DFT results

TiHfPb2O6 (I4mm); PBEsol; lattice constant a: 5.669 Å; lattice constant c: 8.212 Å; density: 9.270 g/cm³; mean distance to the nearest neighbour: 2.059 Å
Sc6YN7 (R-3m), -0.5% (0001) biaxial strain; PBEsol; lattice constant a: 3.187 Å; lattice constant c: 55.05 Å; density: 4.699 g/cm³; mean distance to the nearest neighbour: 2.252 Å; shortest distance from Y to its first shell of neighbours: 2.346 Å; longest distance from Y to its first shell of neighbours: 2.346 Å
ZrS2, 2D form; LDA; lattice constant a: 3.598 Å; mean distance to the nearest neighbour: 2.528 Å; height between the outermost atoms: 2.880 Å; shortest distance from Zr to its first shell of neighbours: 2.528 Å; longest distance from Zr to its first shell of neighbours: 2.528 Å
Sn2SSe2Te (P3m1), +1% (0001) biaxial strain; PBE+D3(BJ); lattice constant a: 3.893 Å; lattice constant c: 11.86 Å; density: 5.923 g/cm³; mean distance to the nearest neighbour: 2.750 Å; shortest distance from S to its first shell of neighbours: 2.658 Å; longest distance from S to its first shell of neighbours: 2.658 Å
TiGeSi2N4O2 (P1), uniaxially strained by +1% along [010]; PBE; lattice constant a: 5.089 Å; lattice constant b: 5.566 Å; lattice constant c: 5.515 Å; density: 3.173 g/cm³; mean distance to the nearest neighbour: 1.714 Å; shortest distance from Ge to its first shell of neighbours: 1.790 Å
TiZrN (Cmmm); PBE; lattice constant a: 7.031 Å; lattice constant b: 7.673 Å; lattice constant c: 3.174 Å; density: 5.938 g/cm³; mean distance to the nearest neighbour: 2.158 Å; shortest distance from N to its first shell of neighbours: 2.113 Å
Ti4HfN5 (I4/m), uniaxially strained by +3% along [001]; r2SCAN; lattice constant a: 6.773 Å; lattice constant c: 4.444 Å; density: 7.167 g/cm³; mean distance to the nearest neighbour: 2.101 Å; shortest distance from Ti to its first shell of neighbours: 2.087 Å; longest distance from Ti to its first shell of neighbours: 2.222 Å
GeScSbSe4 (I-4m2), -1.2% uniaxial strain along [001]; PBEsol; lattice constant a: 5.558 Å; lattice constant c: 10.81 Å; density: 5.521 g/cm³; mean distance to the nearest neighbour: 2.715 Å; shortest distance from Ge to its first shell of neighbours: 2.777 Å; longest distance from Ge to its first shell of neighbours: 2.781 Å
Ni3Ga2VO8 (R-3m); PBE+U; lattice constant a: 5.893 Å; lattice constant c: 14.66 Å
BaGd (Pm-3m); LDA; lattice constant a: 4.259 Å; density: 6.333 g/cm³; mean distance to the nearest neighbour: 3.688 Å; shortest distance from Gd to its first shell of neighbours: 3.688 Å; longest distance from Gd to its first shell of neighbours: 3.688 Å
FePdLaGe2 (F222), -2.4% (001) biaxial strain; PBEsol; lattice constant a: 5.837 Å; lattice constant b: 5.854 Å; lattice constant c: 10.45 Å; density: 8.302 g/cm³; mean distance to the nearest neighbour: 2.594 Å; shortest distance from Ge to its first shell of neighbours: 2.443 Å
Al2Ni6Dy3 (Im-3m); PBE; lattice constant a: 8.894 Å [experiment: a = 8.918 Å (diffraction)]
cinnabar HgTe, +2% (0001) biaxial strain; PBE; lattice constant a: 4.850 Å; lattice constant c: 10.36 Å; density: 7.748 g/cm³; mean distance to the nearest neighbour: 2.727 Å; shortest distance from Hg to its first shell of neighbours: 2.727 Å; longest distance from Hg to its first shell of neighbours: 2.727 Å [experiment: unstrained HgTe (F-43m): density 8.17 g/cm³]
cubic Si3N4, under 4.5 GPa pressure; PBEsol; lattice constant a: 7.710 Å; density: 4.066 g/cm³; mean distance to the nearest neighbour: 1.798 Å; shortest distance from N to its first shell of neighbours: 1.768 Å; longest distance from N to its first shell of neighbours: 1.872 Å; change in volume: -1.404 % [experiment: Si3N4 (γ, Fd-3m) at ambient pressure: density 3.93 g/cm³ (structural data); Si3N4 (γ, spinel, Fd-3m) at ambient pressure: a = 7.738 Å]
Al4GeSiS10 (Pmn2_1), -0.8% (001) biaxial strain; PBE; lattice constant a: 7.122 Å; lattice constant b: 9.887 Å; lattice constant c: 9.850 Å; density: 2.534 g/cm³; mean distance to the nearest neighbour: 2.227 Å; shortest distance from Al to its first shell of neighbours: 2.249 Å
GaIn4P2As3 (Imm2), +1% (100) biaxial strain; PBE; lattice constant a: 4.223 Å; lattice constant b: 4.292 Å; lattice constant c: 30.37 Å; density: 4.921 g/cm³; mean distance to the nearest neighbour: 2.593 Å; shortest distance from In to its first shell of neighbours: 2.594 Å